At the HSE06 level, H3SI [P6_3mc, No. 186] shows a calculated bandgap energy of 5.09 eV. In the lab, Sr2GaNbO6 (I4/m) shows a band gap of 3.8 eV (powder, diffuse reflectance). According to HSE06, Sr2GaNbO6 [R-3, No. 148] has a calculated bandgap energy of 5.00 eV. According to HSE06, K2Cu2SnTe4 [Fmm2] has a calculated bandgap energy of 0.85 eV. At the HSE06 level, Cs4BaI6 [C2/m] shows a calculated bandgap energy of 5.07 eV. At the G0W0 with spin-orbit coupling level, MgHgCr2O8 [C2/m, No. 12] shows a calculated bandgap energy of 3.51 eV. In the lab, LiMgBi (F-43m) shows a band gap of 0.4 eV (antifluorite type). According to HSE06, half-Heusler LiMgBi [F-43m] has a calculated bandgap energy of 1.12 eV. Measurements on AgNbO3 (phase not stated) find a band gap of 2.9 eV. According to HSE06, AgNbO3 (silver niobate) [Pm-3m, No. 221] has a calculated bandgap energy of 2.73 eV. According to HSE06, ThTiBr4Cl4 [I-4, No. 82] has a calculated bandgap energy of 3.19 eV. Measurements on Sc2O3 (bixbyite, Ia-3) find a band gap of 6.3 eV. According to HSE06, Sc2O3 [R-3c] has a calculated bandgap energy of 6.05 eV. According to HSE06, MgIn2SnP4 [I-4, No. 82] has a calculated bandgap energy of 1.62 eV. At the HSE06 level, BaGaH5 [P21] shows a calculated bandgap energy of 2.90 eV. At the r2SCAN level, ThAuIn [P-62m, No. 189] shows a calculated bandgap energy of 0.00 eV. At the r2SCAN level, InBi2Cl [R3m, No. 160] shows a calculated bandgap energy of 0.07 eV. At the DD-r²SCANH with spin-orbit coupling level, Ba(SCN)2 (barium thiocyanate) [C2/c, No. 15] shows a calculated bandgap energy of 5.92 eV. According to HSE06, LaInOI2 [P4/nmm, No. 129] has a calculated bandgap energy of 1.64 eV. According to r²SCAN+rVV10, RbTl2BSe3 [P2_1, No. 4] has a calculated bandgap energy of 2.09 eV. According to r2SCAN, ThNiH3 [Pm-3m, No. 221] has a calculated bandgap energy of 0.00 eV. At the DD-r²SCANH with spin-orbit coupling level, SrSnSe2 [C2/c, No. 15] shows a calculated bandgap energy of 1.27 eV. According to r²SCAN+rVV10, In2(CH3)4(B12H12) [P-1] has a calculated bandgap energy of 4.97 eV. At the r2SCAN level, BaPdBi3 [I4mm, No. 107] shows a calculated bandgap energy of 0.00 eV. According to DD-r²SCANH with spin-orbit coupling, KSbH2 [C2, No. 5] has a calculated bandgap energy of 3.42 eV. At the r2SCAN level, Y2P [R-3m, No. 166] shows a calculated bandgap energy of 0.00 eV. At the PBEsol level, Pd2B [P-3m1, No. 164] shows a calculated bandgap energy of 0.00 eV. At the G0W0 with spin-orbit coupling level, Pb4Al2O7 [P-3m1, No. 164] shows a calculated bandgap energy of 3.71 eV. According to r2SCAN, ZrV2O6Cl2 [P-3m1, No. 164] has a calculated bandgap energy of 2.77 eV. At the HSE06 level, Ca6Ge2Se3S5 [R3m, No. 160] shows a calculated bandgap energy of 1.44 eV. According to r2SCAN, α-calcium borohydride [Fddd, No. 70] has a calculated bandgap energy of 5.38 eV. At the r²SCAN+D4 level, Sc(SCN)2Cl [C2/m] shows a calculated bandgap energy of 2.32 eV. According to HSE06, Sr6Mg2(CO4)(BO3)4 [Fd-3, No. 203] has a calculated bandgap energy of 4.98 eV. At the HSE06 level, CsPaF6 [R-3, No. 148] shows a calculated bandgap energy of 6.73 eV. At the G0W0 with spin-orbit coupling level, Zn(NH3)CN2 [P2_1/c, No. 14] shows a calculated bandgap energy of 5.55 eV. According to vdW-DF3-opt2, InOI (indium oxyiodide) [Cmcm, No. 63] has a calculated bandgap energy of 0.78 eV.